When WTeO6 (R-3) is calculated with LDA, the volume is 11.9 Å³ per atom.
When Al5P2As2Sb (Imm2) (at 2 GPa) is calculated with r²SCAN, the volume is 22.5 Å³ per atom.
When wurtzite-stannite Cu2HgGeS4 (Pmn21) is calculated with PBEsol, the volume is 19.5 Å³ per atom. Measurements on Cu2HgGeS4 (I-42m) find a volume of 19.84 Å³/atom (diffraction).
When carbon disulphide (R-3c) is calculated with r²SCAN+D3(BJ), the volume is 26.2 Å³ per atom.
We ran CHGNet 0.3.0 (machine-learned potential) on Sn2CuNiCo (P3m1) (+2% biaxial strain parallel to (11-20)) and found that its volume is 16.3 Å³ per atom.
When Ta3Sn (Pm-3n) (-0.5% uniaxial strain along [111]) is calculated with r²SCAN, the volume is 18.6 Å³ per atom. Experiment gives unstrained Ta3Sn (Pm-3n) a volume of 18.36 Å³/atom (diffraction).
We ran HSE06 on Al3CoTi2 (R-3m) and found that its volume is 14.5 Å³ per atom.
When stannic oxide (Ama2) is calculated with PBEsol, the volume is 22.3 Å³ per atom. Experiment gives SnO2 (P42/mnm) a volume of 11.92 Å³/atom (diffraction).